At the DFT-HSE06 level, Al₂Te₃ (Cc, No. 9) (at 2 GPa) shows a computed band gap of 2.0 eV. As measured, Al2Te3 (phase not stated) at ambient pressure has a band gap of 2.5 eV. According to TPSS, Ni₂SiO₄ (Fd-3m, No. 227) (+1.5% biaxial strain in the (111) plane) has a largest spin moment on one atom of 1.610 μB. When unstrained Ni2SiO4 (Pnma) is measured, the ordered moment is 2.03 μB (for Ni, 2 K, neutron powder diffraction). At the DFT-r2SCAN level, RuSc₂PbO₆ (R3, No. 146) shows a volume of 13 Å³ per atom. At the r²SCAN+SOC level, MoHfB₂ (Amm2, No. 38) (on the lattice of TaMoB2) shows a density of states within about 0.2 eV of the Fermi level of 0.137 states/eV per atom. At the WC level, Ba₃GeS₄O (R3m, No. 160) (remark: doubtful: it includes the strain energy of another functional's geometry) shows an energy of formation of -1.8 eV per atom. According to DFT-PBEsol, Rh₃BaB₂ (P6/mmm, No. 191) has an elastic constant C33 of 395.4 GPa, an elastic constant C44 of 85.56 GPa, a Drude plasma energy (mean over directions) of 3.649 eV, a Drude plasma energy (in the basal plane) of 3.228 eV, a Drude plasma energy (along c) of 4.372 eV and a resistivity times mean free path, ρλ (mean over directions) of 19.56 10⁻¹⁶ Ω m². At the RS-DDH level, YS₂ (C2/m, No. 12) shows a computed band gap of 3.0 eV. According to rVV10, Ca₂ClFAt₂ (P-4m2, No. 115) has a volume of 29 Å³ per atom. According to DFT-r2SCAN, In₂Y₂Se (R-3m, No. 166) has a resistivity times mean free path, ρλ (along c) of 25.73 10⁻¹⁶ Ω m². At the Stillinger-Weber (force field) level, Zn₂HgCdSe₄ (Cm, No. 8) shows a shear modulus (Hill average) of 25.95 GPa, a Young's modulus (Hill average) of 67.91 GPa, a highest zone-centre vibration of the computed cell of 315.0 cm⁻¹, a Poisson's ratio (Hill average) of 0.308, a longitudinal speed of sound in a polycrystal of 3.870 km/s and a transverse speed of sound in a polycrystal of 2.037 km/s. According to HSE12, Y3Sc2AlN6 (P4/mmm) has a computed band gap of 1.4 eV. At the DFT (LDA) level, Ni3ZnC (Pm-3m) (+1.6% biaxial strain in the (001) plane) shows a lowest optical phonon at the zone centre (negative if imaginary) of 137.9 cm⁻¹. According to DFT-PBEsol, PtMo (P4/mmm, No. 123) has a volume of 15 Å³ per atom. At the DFT-PBEsol level, GaTi₂Ge₃ (Amm2, No. 38) shows an elastic Debye temperature of 476.5 K. According to v2-sregTM, Ga₃AgAs₂Te₂ (P-4m2, No. 115) (remark: doubtful: the gap is so narrow that the bands may be inverted) has a hole mass (harmonic mean over directions) of 0.083 m_e. At the OFR2 level, NiW (P4/mmm, No. 123) (on the lattice of WIr) shows a net moment of 0.0 μB per atom. According to DFT-PBEsol, Zr₃As₄ (I-43d, No. 220) has a volume of 19 Å³ per atom. At the TASK level, BaKSb (F-43m, No. 216) shows a mean electron mass of 1.32 electron masses. At the HSE06+BSE level, GeHfO₄ (Cmmm, No. 65) shows a refractive index at 589 nm with excitons of 2.076. According to DFT-HSE06, TaRh2Ru (P4/mmm) has a computed band gap of 0.0 eV. According to DFT-HSE06, InIrHfMg (F-43m, No. 216) has a computed band gap of 1.2 eV. At the DFT-PBEsol level, HfPt4 (I4/m) (on the lattice of VPt4) shows a lowest optical phonon at the zone centre (negative if imaginary) of 125.6 cm⁻¹. At the PET-OMAD-S (machine-learned potential) level, B5P4Sb (Imm2) shows an energy of formation of -0.2 eV per atom. At the DFT-PBEsol level, Zn₂HgCdS₄ (Cm, No. 8) (+1.5% uniaxial strain along [010]) (remark: doubtful) shows a static permittivity of 12.